1. CdMgSSe (space group Cm): r2SCAN V/N 26 Å³/atom
2. ZrCuAl2 (space group #123): AM05 minimum optical phonon frequency ω_min at the Γ point (imaginary modes negative) 121.0 cm⁻¹
3. ScTiFe4 (space group #216): PBEsol (remark: doubtful) net spin moment 0.9 μB/atom
4. SrIrSn (space group #129): PBEsol compression modulus 60 GPa
5. RbCdAsF6 (space group #149): HSE06 computed lowest direct bandgap 5.669 eV
6. LaH2I (space group #166): vdW-DF-C09 (remark: without LO-TO splitting) highest optical phonon frequency at Γ 1071 cm⁻¹
7. In2SbAlP3As (space group #6): LDA D(E) averaged from about 0.4 eV below to about 0.4 eV above EF 0.130 states/eV per atom
8. V2O5 (space group #2), under uniaxial strain of +2% in the [100] direction, other dimensions fixed: HSE06+D3(BJ) (remark: without LO-TO splitting) highest optical phonon frequency at Γ 1106 cm⁻¹ [measured: unstrained V2O5 (layered V2O5 (PDF 41-1426), Pmmn): highest zone-centre phonon = 996 cm⁻¹ (powder, operando Raman spectroscopy)]
9. Co4Al3Ge (space group #123): r2SCAN net spin moment 0.2 μB/atom
10. Sr2MgCrO6 (space group I4/m): PET-OMAD-S (machine-learned potential) compression modulus 141 GPa
11. Nb2Pt (space group #140), biaxially strained by +0.8% in the (001) plane: PET-MAD-S 1.6 (machine-learned potential) E_strained − E_unstrained 2.686 meV per atom, mean biaxial stress (tension positive) 3.161 GPa
12. Pt3Pd3Ge2Si (space group Amm2): MACE-MPA-0 (machine-learned potential) minimum optical phonon frequency ω_min at the Γ point (imaginary modes negative) 52.85 cm⁻¹